| formula | space group | theory | result | experiment |
|---|---|---|---|---|
| Bi2Ti2O7 | Cc | HSE | calculated lowest direct bandgap 4.01 eV; calculated fundamental gap including spin–orbit effects 3.44 eV | Bi2Ti2O7 (Fd-3m): band gap 2.9 eV (powder); Bi2Ti2O7 (pyrochlore, Fd-3m): band gap 2.8 eV (approximate) |
| defect chalcopyrite ZnGa2Se4 | I-4 | HSE | calculated lowest direct bandgap 2.57 eV; calculated fundamental gap including spin–orbit effects 2.42 eV | band gap 2.2 eV (defect chalcopyrite, 298 K, approximate) |
| CaAg2O4 | C2/c, monoclinic | HSE | calculated lowest direct bandgap 2.66 eV | - |
| Lu2Pt2O7 | Fd-3m, cubic | HSE | calculated lowest direct bandgap 3.84 eV; calculated fundamental gap including spin–orbit effects 3.27 eV | - |
| NbTeSeI2 | P-1 | r2SCAN+rVV10 | calculated lowest direct bandgap 1.18 eV | - |
| SrHf(BO3)2 | R-3, rhombohedral | HSE | calculated lowest direct bandgap 7.15 eV; calculated density 5.22 g cm⁻³; energy relative to the most stable decomposition products -15 meV/atom | - |
| Y3ScS6 | P2_1/m, monoclinic | HSE | calculated lowest direct bandgap 1.36 eV; calculated fundamental gap including spin–orbit effects 1.35 eV | - |
| Sc2W3O12 | Pbcn | HSE | calculated lowest direct bandgap 5.87 eV; calculated fundamental gap including spin–orbit effects 5.76 eV | - |
| Zn3(IO6)(IO3) | R3 | HSE | calculated lowest direct bandgap 3.01 eV; calculated fundamental gap including spin–orbit effects 2.92 eV | - |
| PbSnTe2 | P4/m, tetragonal | HSE | calculated lowest direct bandgap 0.94 eV | - |
| CaZnMn2N4 | R3m, rhombohedral | r²SCAN | calculated lowest direct bandgap 0.68 eV | - |
| ordered AlSb0.5As0.5 | Pmn2_1, orthorhombic | HSEsol | calculated lowest direct bandgap 1.31 eV; calculated fundamental gap including spin–orbit effects 1.22 eV; calculated density 4.08 g cm⁻³; energy relative to the most stable decomposition products 37 meV/atom | - |
| Mg3Ga4Al2Te12 | P1, triclinic | HSE | calculated lowest direct bandgap 2.29 eV; calculated fundamental gap including spin–orbit effects 2.05 eV | - |
| NiHfF7 | P2_1, monoclinic | HSE | calculated lowest direct bandgap 3.11 eV; calculated fundamental gap including spin–orbit effects 3.11 eV | - |
| Cu2ZnSiS4 (copper zinc silicon sulfide) | C2/m, monoclinic | r2SCAN+rVV10 | calculated lowest direct bandgap 1.63 eV | Cu2ZnSiS4 (wurtz-stannite, Pmn21): smallest direct gap 3.39 eV (single crystal, E perpendicular to c, extrapolated to 0 K, piezoreflectance) |
| Mg3Se2S | Cc, monoclinic | r2SCAN+rVV10 | calculated lowest direct bandgap 3.47 eV | - |
| BaMgVN3 | Cmcm, orthorhombic | HSE | calculated lowest direct bandgap 0.73 eV | - |
| Hg3(BF4)2F4 | P-1, triclinic | HSE06+D3 | calculated lowest direct bandgap 4.19 eV; calculated fundamental gap including spin–orbit effects 3.60 eV; calculated density 5.68 g cm⁻³; energy relative to the most stable decomposition products -2 meV/atom | - |
| GaSBr | R3m | HSE06+D3 | calculated lowest direct bandgap 2.65 eV; calculated density 4.15 g cm⁻³ | - |
| Ac4Be3O9 | P2_12_12_1, orthorhombic | HSE | calculated lowest direct bandgap 5.30 eV | - |
| Y2AlCr2F15 | Pba2, orthorhombic | HSE | calculated lowest direct bandgap 5.22 eV | - |
| RbSrBi | P4/nmm, tetragonal | HSE | calculated lowest direct bandgap 1.29 eV | - |
| BaLaAlTiO6 | P4/nmm, tetragonal | HSE | calculated lowest direct bandgap 4.40 eV; calculated fundamental gap including spin–orbit effects 4.39 eV | - |
| NaNbO3 (sodium niobate) | Fddd, orthorhombic | HSE | calculated lowest direct bandgap 5.28 eV; calculated fundamental gap including spin–orbit effects 5.15 eV; calculated density 4.13 g cm⁻³; energy relative to the most stable decomposition products 66 meV/atom | NaNbO3 (Pbcm): smallest direct gap 4.45 eV (295 K, spectroscopic ellipsometry), optical gap 3.5 eV (at an unstated temperature, by electron energy-loss spectroscopy, on a polycrystal); NaNbO3 (natroniobite): density 4.4 g/cm³ (natural mineral, specific gravity) |
| SrSeO3 (strontium selenite) | Pnma, orthorhombic | HSE | calculated lowest direct bandgap 5.39 eV | - |
| Ba2Ca2MgSi2N6 | C2/c, monoclinic | HSE | calculated lowest direct bandgap 3.50 eV | - |
| SrAl12Sb6Se10 | I-43m, cubic | HSE | calculated lowest direct bandgap 2.16 eV | - |
| Ga2S3 | P63cm | r2SCAN+rVV10 | calculated lowest direct bandgap 2.95 eV | Ga2S3 (Cc): band gap 3.2 eV |
| Li2Ca5(CO3)6·2H2O | P2_1/c, monoclinic | HSE06+D3 | calculated lowest direct bandgap 7.09 eV; calculated density 2.55 g cm⁻³; energy relative to the most stable decomposition products 21 meV/atom | - |
| AcNbO4 | Pnma, orthorhombic | HSE | calculated lowest direct bandgap 4.72 eV; calculated density 7.25 g cm⁻³; energy relative to the most stable decomposition products 24 meV/atom | - |
| Ac2MoO6 | I4_1/acd, tetragonal | HSE | calculated lowest direct bandgap 4.07 eV | - |
| Bi4O7 | P-1, triclinic | HSE | calculated lowest direct bandgap 2.32 eV | band gap 1.82 eV (powder, UV-vis diffuse reflectance) |